At the LDA level, trigonal ordered Ga$_{0.5}$Al$_{0.5}$N in P3m1 (+2% uniaxial strain along [0001]) shows a volume of 10.8 Å³/atom.

At the PBEsol level, CO2 in P3221 shows a volume of 7.2 Å³/atom. When CO2 (Pa-3) is measured, the volume is 14.82 Å³/atom (150 K, diffraction).